When Pb4Sn3S7 (space group R3m) is calculated with MS0 (remark: doubtful: it includes the strain energy of another functional's geometry), the E_form is -0.42 eV/atom. When MgMnO2 (space group P2_1/m) is calculated with r²SCAN, the mean atomic volume is 10.0 Å3/atom. We ran r²SCAN on TaCo2 (space group I4/mmm) and found that its average DOS within approximately ±0.2 eV of the Fermi level is 0.570 states/eV per atom, its mean carrier speed at the Fermi energy is 3.216 10⁵ m/s, its spin polarization ratio near the Fermi energy is -34.81 % and its maximum local spin moment is 1.593 μ_B. We ran MS-B86bl on Mg6Pd8PbAs (space group P2/m) and found that its calculated E_gap is 0.00 eV. When TiZnCd2 (space group P4/mmm) (on the lattice of TiZnIn2) is calculated with HSE06, the net spin moment is 0.53 μ_B/atom. We ran PBEsol on palladium diselenide (space group Pa-3) and found that its mean atomic volume is 19.4 Å3/atom. As measured, PdSe2 (Pbca) has a volume of 21.20 Å³/atom (diffraction). We ran PBEsol on Ag4AlGa3Se8 (space group C2) and found that its mean atomic volume is 24.2 Å3/atom. We ran TM on SnGeSTe (space group Pm) and found that its hole effective mass (harmonic mean over directions) is 0.280 m_e. We ran PBEsol on Co3AgCu4 (space group Pmm2) and found that its net spin moment is 0.56 μ_B/atom. We ran rVV10 on C4H6As10 (space group P2_1/c) (at 0.5 gigapascals) and found that its mean atomic volume is 17.4 Å3/atom. We ran PBEsol on BaLa2SnO6 (space group R-3) and found that its C13 is 37.23 GPa, its C33 is 125.7 GPa, its C44 is 30.91 GPa, its ν_VRH is 0.307, its polycrystalline longitudinal elastic wave velocity v_l is 4.766 km/s and its transverse sound velocity v_t of the polycrystalline aggregate is 2.515 km/s. We ran MACE-MPA-0 (machine-learned potential) on HfZr2NbO8 (space group I4/mmm) and found that its E_form is -3.25 eV/atom. When CsKI2O6 (space group Pm) ((001) plane strained biaxially by +1.5%) is calculated with GLLB-SC, the conduction-band effective mass is 0.65 m_e. We ran HSE06 on Sr3Sc2O6 (space group I4/mmm) (sheared by +6.75% between the [100] and [001] axes) and found that its calculated E_gap is 4.07 eV. We ran OFR2 on Rb2ZnF2I2 (space group I4/mmm) and found that its mean atomic volume is 26.0 Å3/atom. When padmaite (PdBiSe) is calculated with r²SCAN, the mean atomic volume is 22.9 Å3/atom.